Q: What does AM05 give for PdPtSi (space group P4/nmm) (1 + 1 superlattice)?
A: The DOS near E_F (about ±0.4 eV) is 0.316 states/eV per atom.

Q: What does DFT (PBEsol) give for Zr2SnPt (space group C2/m) (2 + 2 superlattice)?
A: The average distance between Sn and its 9 nearest neighbours is 2.978 Å and the average distance between Pt and its 9 nearest neighbours is 2.840 Å.

Task: estimate the HSE06 hybrid DFT result for SrNi2GaSi (space group P4/nmm, tetragonal) (remark: doubtful: it relaxed to a cell whose proportions differ from the given one's by over 8%).
Answer: calculated VBM–CBM gap 0.00 eV

Task: estimate the PET-OMat-S (machine-learned potential) result for Ni6SnSb (space group Fm-3m, cubic) (SL with (m, n) = (1, 1)).
Answer: volume per atom 12.9 Å3/atom

Q: What does r2SCAN meta-GGA give for BaHI (space group P4/nmm, tetragonal)?
A: The volume per atom is 29.2 Å3/atom.
Experiment gives BaHI (P4/nmm) a volume of 28.73 Å³/atom (diffraction).

Q: What does r2SCAN meta-GGA give for Hf3Ti3Al2 (space group Pmm2) (1 + 1 superlattice)?
A: The volume per atom is 18.6 Å3/atom.

Q: What does DFT (PBEsol) give for YHoGa4 (space group F-43m, cubic) (SL with (m, n) = (1, 1))?
A: The crystallographic density D_x is 7.790 g/cc, the mean nearest-neighbour (NN) spacing is 2.872 Å, the cell parameter a is 7.687 Å, the average distance between Ho and its 16 nearest neighbours is 3.222 Å and the average distance between Y and its 16 nearest neighbours is 3.222 Å.

Q: What does PET-OMAD-S+D3(BJ) (machine-learned potential) give for BaCaZn2Bi2H2 (space group Pm) (1 + 1 superlattice)?
A: The volume per atom is 20.8 Å3/atom.

Q: What does DFT (PBEsol) give for Ti2W2Co2CuAg (space group Pm, monoclinic) (SL with (m, n) = (2, 2))?
A: The crystallographic density D_x is 11.25 g/cc, the mean nearest-neighbour (NN) spacing is 2.531 Å, the cell parameter a is 5.934 Å, the b lattice parameter is 3.150 Å, the c lattice constant is 11.88 Å and the ∠(a, c) of the conventional cell is 90.31 °.

Task: estimate the PBEsol+DMFT result for ordered Zr0.5Ti0.5Ir3 (space group Fm-3m, cubic) (SL with (m, n) = (1, 1)).
Answer: maximum long-time d-shell magnetic moment in the paramagnetic phase 0.021 Bohr magnetons, max. instantaneous d moment 1.562 Bohr magnetons and m*/m_band 1.008

Q: What does r2SCAN meta-GGA give for Na2TiAlTe4 (space group P-3m1, trigonal) (SL with (m, n) = (2, 2))?
A: The volume per atom is 26.9 Å3/atom.

Task: estimate the HSE06 hybrid DFT result for ordered Zr0.5Ti0.5Co2 (space group F-43m, cubic).
Answer: E_form 0.27 eV per atom

Task: estimate the r2SCAN meta-GGA result for Sr2AgHgBi2 (space group P3m1) (1 + 1 superlattice) (remark: doubtful: it relaxed to a cell whose proportions differ from the given one's by over 8%).
Answer: DOS near E_F (about ±0.4 eV) 0.389 states/eV per atom and largest normal-mode wavenumber at the simulation cell's Brillouin-zone center 127.1 cm^-1

Task: estimate the HSE06 hybrid DFT result for LiSmTeSe (space group R-3m, rhombohedral) (SL with (m, n) = (2, 2)).
Answer: max. atomic spin moment m_s 4.981 Bohr magnetons

Q: What does TPSS give for Sr2Cu2AlGaN2 (space group P4mm, tetragonal) (SL with (m, n) = (1, 1))?
A: The DOS near E_F (about ±0.4 eV) is 0.305 states/eV per atom.

Task: estimate the r2SCAN meta-GGA result for LaFe2Sn2 (space group I4/mmm, tetragonal).
Answer: E_form -0.23 eV per atom

Q: What does r2SCAN meta-GGA give for MnCo2Ge (space group Fm-3m, cubic)?
A: The net magnetization is 1.26 Bohr magnetons per atom.
Experimentally, it has a saturation moment per atom of 1.278 μB (saturation magnetisation).

Task: estimate the r2SCAN meta-GGA result for Mg2Pt2AlGa (space group P-3m1, trigonal) (SL with (m, n) = (2, 2)).
Answer: volume per atom 16.0 Å3/atom

Task: estimate the DFT (PBEsol) result for AlB2-type ZrB2.
Answer: c33 453.8 GPa, c44 266.4 GPa, ν (Hill average) 0.134, isotropic aggregate V_P 9.628 km/s, transverse elastic wave velocity in the polycrystal 6.261 km/s and Debye temperature from elastic wave velocities 946.4 K
As measured, it has a C33 of 436 GPa (hexagonal), a C44 of 248 GPa (hexagonal), a Poisson's ratio of 0.15 (hexagonal) and a Debye temperature of 585 K.

Task: estimate the r2SCAN meta-GGA result for ScGaGeTe (space group P2/m, monoclinic) (SL with (m, n) = (1, 1)).
Answer: volume per atom 23.4 Å3/atom

Task: estimate the HSE06 hybrid DFT result for MgHf2C (space group R-3m, rhombohedral).
Answer: volume per atom 18.1 Å3/atom

Task: estimate the PET-OMat-S (machine-learned potential) result for TaNbN2 (space group Pmma) (3 + 3 superlattice).
Answer: volume per atom 10.8 Å3/atom

Q: What does r2SCAN meta-GGA give for Ta2NiIrP2 (space group Pmn2_1, orthorhombic) (SL with (m, n) = (2, 2))?
A: The average distance between Ni and its 12 nearest neighbours is 2.666 Å.

Q: What does PET-MAD-S 1.6 (machine-learned potential) give for SrMg2Cu (space group Cmcm, orthorhombic)?
A: The volume per atom is 25.3 Å3/atom.